DFT results

Ni₄Li₃Ge₂ (space group P-3m1)
functional: r2SCAN meta-GGA
formation energy per atom: -0.29 eV/atom

Bi₂GeTe₄ (space group R-3m)
functional: r²SCAN+rVV10
atomic volume: 32.6 Å^3/atom
measured: volume = 29.61 Å³/atom (diffraction)

Ti₄YN₄ (space group I4/m)
functional: r2SCAN meta-GGA
surface energy of the most stable facet and termination in the N-rich limit: 1.32 J/m^2
work function of the most stable termination of the lowest-energy surface in the N-rich limit: 2.89 eV

Sn₆PbLa₃ (space group Cmmm), Cᵢ center
functional: r2SCAN meta-GGA
binding energy of a single interstitial C atom: -2.38 eV
volume change on inserting one C atom: 8.9 Å³
difference in total cell magnetic moment (with minus without one interstitial C atom): 0.00 μB

AlTeBr (space group Pnma)
functional: r²SCAN+rVV10
calculated density: 4.00 g/cm^3
cohesive energy Ec: 3.44 eV/atom

CuGePSe (space group R3m)
functional: r²SCAN+rVV10
equilibrium crystal shape (ECS) elongation: 1.13
Wulff shape flatness: 1
largest {hkl} Wulff area fraction: 34 %
average surface energy of the equilibrium crystal shape: 0.72 J/m^2
formation energy E_f of 5 nm NPs: -0.078 eV/atom
particle sphericity from the Wulff construction: 0.94

VMg₂O₃ (space group I4/mmm)
functional: HSE06 hybrid DFT
calculated E_gap: 2.52 eV

V₂Ti₃N₃ (space group I4/mmm)
functional: r2SCAN meta-GGA
calculated density: 5.66 g/cm^3
E_compound − E_competing phases: 0 meV per atom
cohesive energy Ec: 6.22 eV/atom
N(EF): 0.49 per eV per atom

CdBiS₂Br (space group C2/m)
functional: r²SCAN+rVV10
calculated density: 6.24 g/cm^3
E_compound − E_competing phases: -21 meV per atom
cohesive energy Ec: 3.03 eV/atom

HfSe2 (space group P-3m1), start: r²SCAN
functional: GW (G₀W₀@r²SCAN)
calculated E_gap: 1.14 eV
measured: band gap = 1.13 eV (1T octahedral layered)

SrPd2Ga3 (space group Cmcm), (100) surface
functional: r2SCAN meta-GGA
remark: on the SrGa side of (100), with the saddle 0.51 eV below the gas
r²SCAN barrier height Eb for dissociative chemisorption of gaseous H₂S: 0.00 eV

NiHg₂K₂Br₈ (space group C2/m)
functional: r²SCAN+rVV10
formation energy per atom: -0.99 eV/atom